When Bi1 Lu1 O4 (space group #15) (constrained to the ScBiO4 lattice) is calculated with PBEsol, the lowest zone-center optical phonon frequency (negative if imaginary) is 76.09 cm^-1. When Na2HOCl (space group P4mm) is calculated with r2SCAN+D3(BJ), the lowest zone-center optical phonon frequency (negative if imaginary) is 89.65 cm^-1. When F6 In1 Na1 Sr1 (space group #149) is calculated with r²SCAN, the lowest zone-center optical phonon frequency (negative if imaginary) is 69.33 cm^-1. We ran PBEsol on Ta2 W3 Zr1 (space group #10) and found that its lowest zone-center optical phonon frequency (negative if imaginary) is 89.62 cm^-1, its λ is 0.721 and its 300 K electron mean free path is 4.952 nm. We ran PBEsol on Al1 Ga2 In2 P5 (space group #119) (constrained to the In2Ga2AlAs5 lattice) and found that its lowest zone-center optical phonon frequency (negative if imaginary) is 58.74 cm^-1. When Hf3 Pt1 S3 Se5 (space group #156) is calculated with rVV10, the lowest zone-center optical phonon frequency (negative if imaginary) is 16.55 cm^-1. When rhombohedral KNbO3 (space group #160) (biaxially strained by -2% in the (0001) plane) is calculated with r²SCAN, the lowest zone-center optical phonon frequency (negative if imaginary) is 179.1 cm^-1, the average electronic part of the relative permittivity is 5.013, the isotropically averaged refractive index n(λ → ∞) is 2.239 and the signed birefringence (nε − nω) is -0.054. Experiment gives unstrained KNbO3 (Amm2) an electronic permittivity of 4.69, a refractive index of 2.23 and a size of the birefringence of 0.1478 (single crystal). When Hf6N2O (space group P-31m) is calculated with PBEsol, the lowest zone-center optical phonon frequency (negative if imaginary) is 103.3 cm^-1, the ab-plane electron-phonon resistivity at room temperature is 66.33 uOhm cm, the phonon-limited resistivity along the c axis at room temperature is 34.95 uOhm cm, the λ is 0.507 and the 300 K electron mean free path is 3.299 nm. When Ge2 La2 Nb1 Zr1 (space group #71) is calculated with PET-OMat-S (machine-learned potential), the lowest zone-center optical phonon frequency (negative if imaginary) is 66.14 cm^-1. We ran PBEsol on Cd1 In4 La1 (space group #123) and found that its lowest zone-center optical phonon frequency (negative if imaginary) is 41.91 cm^-1. We ran PBEsol on Ga1 Gd1 O3 (space group #167) (constrained to the GdAlO3 lattice) and found that its lowest zone-center optical phonon frequency (negative if imaginary) is -68.64 cm^-1. We ran PBEsol on C1 Ga1 Mo2 (space group #187) and found that its lowest zone-center optical phonon frequency (negative if imaginary) is 118.9 cm^-1, its ab-plane electron-phonon resistivity at room temperature is 19.99 uOhm cm, its phonon-limited resistivity along the c axis at room temperature is 53.35 uOhm cm, its λ is 0.516 and its 300 K electron mean free path is 4.966 nm. When Na2 Se3 Ti1 (space group #44) is calculated with PBEsol, the lowest zone-center optical phonon frequency (negative if imaginary) is 34.02 cm^-1, the average electronic part of the relative permittivity is 4.560 and the isotropically averaged refractive index n(λ → ∞) is 2.135. We ran r2SCAN+D3(BJ) on Hf1 Te6 Ti1 Zr1 (space group #156) and found that its lowest zone-center optical phonon frequency (negative if imaginary) is 20.00 cm^-1. When Mg2 Sn1 Ti1 (space group #123) is calculated with HSE06, the lowest zone-center optical phonon frequency (negative if imaginary) is 162.5 cm^-1. When Ag1 Ba1 Ga1 Zn2 (space group #44) (under 2 GPa) is calculated with r²SCAN, the lowest zone-center optical phonon frequency (negative if imaginary) is 41.97 cm^-1. We ran rVV10 on Nb1 Pt1 S3 Se1 (space group #156) and found that its lowest zone-center optical phonon frequency (negative if imaginary) is 30.80 cm^-1. When LiSrBi (space group P63/mmc) is calculated with PBEsol, the lowest zone-center optical phonon frequency (negative if imaginary) is 56.15 cm^-1, the threshold energy for strong absorption (10 per micrometer) is 1.683 eV, the R at 589 nm is 53.05 %, the real refractive index (589 nm) is 5.421, the extinction coefficient k at 589 nm is 2.225 and the real refractive index (193 nm) is 0.753. We ran r²SCAN on Co2 Cu1 W1 (space group #139) and found that its lowest zone-center optical phonon frequency (negative if imaginary) is 149.4 cm^-1. We ran vdW-DF2 on Ti2 W1 (space group #139) (biaxially strained by +1.5% in the (001) plane) and found that its lowest zone-center optical phonon frequency (negative if imaginary) is 153.3 cm^-1. When Al1 Fe1 (space group #74) is calculated with HSE06 (remark: doubtful: it relaxed to a cell whose proportions differ from the given one's by over 8%), the lowest zone-center optical phonon frequency (negative if imaginary) is 165.7 cm^-1. When B2 Ni1 Y1 (space group #38) (under 6 GPa) is calculated with MACE-MPA-0 (machine-learned potential), the lowest zone-center optical phonon frequency (negative if imaginary) is 146.3 cm^-1. When Pb3HgSeTe3 (space group Amm2) is calculated with r²SCAN, the lowest zone-center optical phonon frequency (negative if imaginary) is 26.11 cm^-1. When orthorhombic Sb2S3 (biaxially strained by +3% in the (001) plane) is calculated with r2SCAN+D3(BJ), the lowest zone-center optical phonon frequency (negative if imaginary) is 14.91 cm^-1. When Cs1 K1 S1 Sb2 Se3 (space group #1) (biaxially strained by -1.5% in the (001) plane) is calculated with r²SCAN, the lowest zone-center optical phonon frequency (negative if imaginary) is 27.39 cm^-1, the average electronic part of the relative permittivity is 5.222 and the isotropically averaged refractive index n(λ → ∞) is 2.285. We ran rVV10 on rhombohedral Bi2Te3 (space group R-3m) (at 6 GPa) and found that its lowest zone-center optical phonon frequency (negative if imaginary) is 49.54 cm^-1, its lattice thermal conductivity at room temperature, averaged over x, y and z is 4.215 W/m·K, its lattice thermal conductivity perpendicular to the c axis at room temperature is 3.986 W/m·K, its lattice thermal conductivity κL along c at room temperature is 4.672 W/m·K and its average κL at room temperature (isotopically pure) is 4.257 W/m·K. In experiments on Bi2Te3 (R-3m) at ambient pressure, the thermal conductivity is 2 W/(m K) (bulk), the thermal conductivity is 1.37 W/(m K) (in the basal plane, 300 K, less the electrons' part, electronic and bipolar parts taken off compiled measurements) and the thermal conductivity is 1.01 W/(m K) (single crystal, along c, lattice part). When spinel MgV2O4 (space group #227) (biaxially strained by +3% in the (001) plane) is calculated with MACE-MPA-0 (machine-learned potential) (remark: not the ground state), the lowest zone-center optical phonon frequency (negative if imaginary) is 65.77 cm^-1. We ran HSE06 on Cd1 S2 Te3 Zn4 (space group #160) and found that its lowest zone-center optical phonon frequency (negative if imaginary) is 29.39 cm^-1. We ran PBEsol on BaMg2As2O8 (space group R-3) and found that its lowest zone-center optical phonon frequency (negative if imaginary) is 72.07 cm^-1, its average electronic part of the relative permittivity is 3.245, its isotropically averaged refractive index n(λ → ∞) is 1.801 and its signed birefringence (nε − nω) is -0.022. We ran PET-MAD-S 1.6+D3(BJ) (machine-learned potential) on Ga5N2P3 (space group R3m) and found that its lowest zone-center optical phonon frequency (negative if imaginary) is 62.65 cm^-1. When F5 V1 (space group #85) (under 1.5 GPa) is calculated with rVV10, the lowest zone-center optical phonon frequency (negative if imaginary) is 81.94 cm^-1. When N6 Zn1 (space group #14) is calculated with PET-OMAD-S+D3(BJ) (machine-learned potential), the lowest zone-center optical phonon frequency (negative if imaginary) is 30.51 cm^-1.